Simulation summary

MACE-MPA-0 (machine-learned potential) predicts that rhombohedral Mo3Co3Al2 (R32, rhombohedral) (remark: without LO-TO splitting) has a maximum zone-center phonon frequency (no LO-TO splitting) of 294 cm^-1.
r²SCAN predicts that WB (I41/amd) (on the lattice of MnB) has a C33 of 1472 GPa, a C44 of 461.1 GPa, a polycrystalline Poisson's ratio ν (Hill average) of 0.279, a longitudinal wave velocity of the polycrystalline aggregate of 8.316 km/s, a transverse acoustic velocity v_T in polycrystalline form of 4.602 km/s and a Debye temperature from elastic constants of 751.1 K.
r²SCAN gives Ti (R-3m) (+0.8% uniaxial strain along [1-100]) a cell volume per atom of 17 Å³ per atom. Experiment gives unstrained Ti (P63/mmc) a volume of 17.66 Å³/atom (diffraction).
r²SCAN gives tetragonal Mn7Pd9 (I4/mmm, tetragonal) (P = 12 GPa) (remark: not the ground state) a density of states within about 0.4 eV of the Fermi energy of 0.306 states/eV per atom, a spin polarisation near the Fermi level of -19.64 % and a largest on-site spin moment of 4.120 μ_B.
r²SCAN gives antiperovskite Ti3AlN (biaxial ε_∥ = +3%, (111) plane) an average of the two in-plane principal stresses (tension taken as positive) of 6.677 GPa.
r²SCAN gives MgAl2B6 (P6/mmm) a bulk modulus B_0 of 189 GPa.
PET-MAD-S 1.6 (machine-learned potential) gives monoclinic B2SbAs (Cm, monoclinic) (Cm-type order, 44% pairs of dissimilar atoms) a cell volume per atom of 16 Å³ per atom.
OFR2 predicts that rhombohedral Ni2ZnSn4 (R-3m, rhombohedral) has a density of states within about 0.2 eV of the Fermi energy of 0.387 states/eV per atom.
Stillinger-Weber (force field) predicts that Zn2HgS2Te (I-4m2) has a shear modulus (VRH average) of 30.49 GPa, a VRH Young's modulus of 81.33 GPa, a C11 of 137.3 GPa, a C12 of 53.86 GPa, a C13 of 63.60 GPa and a C33 of 101.5 GPa.
HSE predicts that SrAu2GaAl (I-4m2) (remark: doubtful: it includes the strain energy of another functional's geometry) has an enthalpy of formation of -0.6 eV atom⁻¹.
BEEF-vdW gives trigonal Ta3V2CN4 (P3m1, trigonal) a density of states within about 0.2 eV of the Fermi energy of 0.374 states/eV per atom.
rVV10 gives TiSn2NbS8 (P3m1) a bulk modulus B_0 of 40 GPa.
r2SCAN+D3(BJ) gives C10H16N2O2 (P-1) (at 0.5 GPa) a d_max from C to its first coordination shell of 1.397 Å and a volume change of -3.259 %.
r2SCAN+D4 gives trigonal TeAs2 (P-3m1, trigonal) an enthalpy of formation of 0.0 eV atom⁻¹.
LDA gives C20H20F6O4PS12 (P-1) (at 0.5 GPa) a density of states within about 0.4 eV of the Fermi energy of 0.065 states/eV per atom.
PET-OMat-S (machine-learned potential) gives tetragonal Ti2NbMn3 (P4/mmm, tetragonal) a cell volume per atom of 14 Å³ per atom.